Computed values

Q: What does GGA-PBEsol give for CaPdGa2Si (Imm2)?
A: The calculated energy gap is 0.0 eV.

Task: estimate the HSE result for ordered In0.6Ga0.4N (I-4m2).
Answer: calculated energy gap 1.2 eV

Task: estimate the GFN1-xTB (tight binding) result for GeSi2 (P3m1) (-2.4% uniaxial strain along [0001]).
Answer: calculated energy gap 0.2 eV

Task: estimate the mBEEF result for Bi2OSe2 (Cmc21) (on the lattice of Bi2OS2).
Answer: calculated energy gap 1.2 eV

Task: estimate the vdW-DF2 result for HfZn2Si (P4/mmm).
Answer: calculated energy gap 0.0 eV

Q: What does HSE give for MgZn3Te4 (Pm)?
A: The calculated energy gap is 2.2 eV.
As measured, MgZn3Te4 (alloy, F-43m) has a band gap of 2.4 eV (UV-vis-NIR transmittance).

Task: estimate the r²SCAN result for PbGe3 (Cmcm) (on the lattice of SnGe3).
Answer: calculated energy gap 0.0 eV

Q: What does optB86b-vdW give for Sc2TiGa (P4/mmm)?
A: The calculated energy gap is 0.0 eV.

Task: estimate the r²SCAN result for CdSiN2 (R-3m).
Answer: calculated energy gap 0.0 eV

Task: estimate the LAK result for GaB2P3 (P3m1) (at 4 GPa).
Answer: calculated energy gap 0.6 eV

Task: estimate the r²SCAN result for K2H6PbO6 (R-3).
Answer: calculated energy gap 2.8 eV

Q: What does HSE give for ZrNi2Si2 (I4/mmm) (+0.75% uniaxial strain along [001])?
A: The calculated energy gap is 0.0 eV.

Task: estimate the HSE result for Hg2Zn4SeTe5 (P3m1).
Answer: calculated energy gap 0.5 eV

Q: What does AK13 give for Cu2HgSiS4 (Pc) (+1.5% shear strain between [001] and [010])?
A: The calculated energy gap is 1.4 eV.

Task: estimate the LDA+SOC result for HfSeS (P3m1) (3 + 3 superlattice).
Answer: calculated energy gap 0.0 eV

Task: estimate the rMS-RPBEl result for CaLaNi (I4mm).
Answer: calculated energy gap 0.0 eV

Task: estimate the r²SCAN result for Cu2ZnGeTeS3 (Cm).
Answer: calculated energy gap 0.4 eV

Q: What does LDA give for SrLaAgS3 (C2/m)?
A: The calculated energy gap is 1.0 eV.

Task: estimate the GFN1-xTB (tight binding) result for 2H-SiC (P63mc) (+1.5% shear strain between [1-100] and [0001]).
Answer: calculated energy gap 2.7 eV
Measurements on unstrained SiC (2H, P63mc) find a band gap of 3.2 eV.

Task: estimate the vdW-DF-cx result for SrCaLa2Rh (P4/mmm).
Answer: calculated energy gap 0.0 eV

Q: What does EV93 give for InGa2Al3Sb6 (P3m1)?
A: The calculated energy gap is 0.4 eV.

Q: What does HSE give for Nb2W3Mo4 (P-3m1) (+0.5% biaxial strain in the (0001) plane)?
A: The calculated energy gap is 0.0 eV.

Task: estimate the HSE result for Na2ZnGeSe4 (Pc).
Answer: calculated energy gap 2.6 eV

Task: estimate the HSE result for IrRh4Al5 (P4/m).
Answer: calculated energy gap 0.0 eV

Q: What does PBEsol+D3 give for InS (Pnnm) (-0.5% biaxial strain in the (001) plane)?
A: The calculated energy gap is 1.3 eV.
Measurements on unstrained InS (orthorhombic, Pnnm) find a band gap of 1.9 eV.

Task: estimate the HSE result for Ni3In2Se2 (R-3m) (-2.25% biaxial strain in the (11-20) plane).
Answer: calculated energy gap 0.0 eV

Q: What does HSE give for Lu4CS2 (Cmmm)?
A: The calculated energy gap is 0.0 eV.

Q: What does HSE give for LaRh2SiAs (I4mm)?
A: The calculated energy gap is 0.0 eV.

Q: What does HSE give for Ca4GeAs (P4/mmm) (on the lattice of Ca4SnAs)?
A: The calculated energy gap is 0.0 eV.

Q: What does HSE give for PbGeSi6 (R3m)?
A: The calculated energy gap is 0.3 eV.

Task: estimate the PBEsol+D3(BJ) result for Ga2AlP3 (I-4m2).
Answer: calculated energy gap 1.5 eV

Task: estimate the optB88-vdW result for VRh2Ga (P4/mmm).
Answer: calculated energy gap 0.0 eV